According to PET-OMATPES (a learned potential that was trained on r2SCAN), at its own relaxed structure and not DFT's, FeSi-type ReSi has a ΔH$_{f}$ of -0.28 eV per atom. Measurements on ReSi (P213) find a formation enthalpy of -0.273 eV/atom (cubic, 298 K, uncertainty 20.9 kJ/mol).

According to DFT (LDA), calcite CCaO$_{3}$ in No. 167 has an isotropic shear modulus of 34.2 GPa, a Young's modulus (isotropic average) of 91.3 GPa, an isotropic Poisson ratio ν of 0.335, a C11 of 175 GPa, a C12 of 76.4 GPa and a C13 of 70.5 GPa. Measurements on it find a shear modulus of 30.7 GPa (calcite, isotropic mean value for mineral), a Young's modulus of 85 GPa (calcite), a Poisson's ratio of 0.314 (calcite, 298 K, Hill average from measured single-crystal stiffnesses, ultrasonic pulse), a C11 of 144 GPa (calcite), a C12 of 57.9 GPa (calcite) and a C13 of 54.64 GPa (calcite, single crystal, 300 K).

At the DFT-r2SCAN level, K$_{4}$Si$_{23}$ in No. 223 shows a volume per atom of 20.1 Å³ per atom. When it is measured, the volume is 20.24 Å³/atom (diffraction).

At the DFT-PBEsol level, orthorhombic BaBr2 in Pnma shows an a-axis lattice constant of 8.155 Å, a cell parameter along the b axis of 4.903 Å and a c lattice constant of 9.832 Å. Experiment gives it a = 8.276, b = 4.956, c = 9.919 Å (quoted from Brackett et al., on the paper's own axes).

According to PBE0, alpha-MnO$_{4}$S has a computed band-gap energy of 6.74 eV.

At the optB86b-vdW level, TbPO4 in I41/amd shows a bulk modulus K of 149 GPa.

At the revPBE level, γ-Ni$_{31}$Si$_{12}$ shows an isotropic shear modulus of 64.5 GPa, a Young's modulus (isotropic average) of 174 GPa, an isotropic Poisson ratio ν of 0.347, a C11 of 286 GPa, a C12 of 154 GPa and a C13 of 135 GPa. In the lab, Ni31Si12 (P321) shows a Young's modulus of 177 GPa (average for polycrystalline thin film).

At the revPBE level, orthorhombic C$_{3}$Cr$_{7}$ shows a volume per atom of 9.5 Å³ per atom. When it is measured, the volume is 9.63 Å³/atom (diffraction).

At the rev-vdW-DF2 level, H$_{9}$K$_{2}$Re in No. 189 shows a ΔH$_{f}$ of -0.27 eV per atom.

According to rev-vdW-DF2, marcasite-type FeSe$_{2}$ has an a-axis lattice constant of 4.791 Å, a cell parameter along the b axis of 5.761 Å and a c lattice constant of 3.578 Å. Experiment gives it a = 4.804, b = 5.784, c = 3.586 Å (diffraction, on the paper's own axes).

At the PET-OMAD, Reuss's bound at 300 K, on a structure that the potential relaxed and DFT didn't level, CSTi$_{2}$ MAX phase shows a bulk modulus K of 174 GPa. Experiment gives it a bulk modulus of 191 GPa (MAX phase).

At the rVV10 level, MnSiO3 in P21/c shows an isotropic shear modulus of 39.4 GPa, a Young's modulus (isotropic average) of 102 GPa, an isotropic Poisson ratio ν of 0.297, a C11 of 126 GPa, a C12 of 54.3 GPa and a C13 of 60.1 GPa.

At the optB86b-vdW level, pyrophanite (MnO$_{3}$Ti) in No. 148 shows a ΔH$_{f}$ of -2.59 eV per atom. In the lab, it shows a formation enthalpy of -1350.7 kJ/mol (pyrophanite, 298 K).

According to B3LYP, YbFe2O4 in R-3m has a m$_{spin}$(Yb) of 0.97 μ_B, a m$_{spin}$(Fe) of 3.67 μ_B and a m$_{spin}$(O) of 0.17 μ_B.

According to DFT-r2SCAN, CTGS (Ca$_{3}$Ga$_{3}$O$_{14}$Si$_{2}$Ta) has a cohesion energy of 6.00 eV per atom.

At the MS2 level, NiSbY in No. 216 shows a ΔH$_{f}$ of -0.90 eV per atom.

According to r2SCANh, AsKO$_{5}$Ti in No. 33 has an a-axis lattice constant of 13.107 Å, a cell parameter along the b axis of 6.568 Å and a c lattice constant of 10.753 Å. In the lab, it shows a = 13.103, b = 6.558, c = 10.746 Å (293 K, diffraction, on the paper's own axes).

At the r2SCAN+D4 level, U3Si in I4/mcm shows an a-axis lattice constant of 5.946 Å and a c lattice constant of 8.528 Å. As measured, it has a = 6.03, c = 8.696 Å (δ, tetragonal).

At the RPBE level, Cl$_{5}$Ta in No. 12 (remark: it relaxed far from the starting structure) shows an a-axis lattice constant of 21.537 Å, a cell parameter along the b axis of 19.864 Å, a c lattice constant of 7.145 Å and a β angle of 91.56 deg.

According to rev-vdW-DF2, rock-salt FNa has a P-wave velocity of 5.75 km/s, a shear-wave speed of 3.44 km/s and a Debye temperature (Θ$_{D}$) of 485 K. Experimentally, it has a longitudinal speed of sound of 5.666 km/s (isotropic speed), a transverse speed of sound of 3.33 km/s (cubic, single crystal, 298 K) and a Debye temperature of 491 K.

At the optB86b-vdW level, B$_{8}$Cd$_{12}$Ge$_{17}$O$_{58}$ in No. 81 shows an a-axis lattice constant of 15.027 Å and a c lattice constant of 4.730 Å. As measured, it has a = 14.928, c = 4.697 Å (293 K, diffraction).

According to AM05, L12 Pt$_{3}$Sc has a volume per atom of 15.3 Å³ per atom. In the lab, it shows a volume of 15.45 Å³/atom (diffraction).

At the RPA level, zinc-blende GaP in No. 216 (geometry: r2SCAN) shows a ΔH$_{f}$ of -0.53 eV per atom. As measured, it has a formation enthalpy of -100 kJ/mol (298 K, thermochemical tables).

According to DFT-PBE, O$_{8}$Te$_{3}$Zr in No. 206 has a ΔH$_{f}$ of -1.61 eV per atom.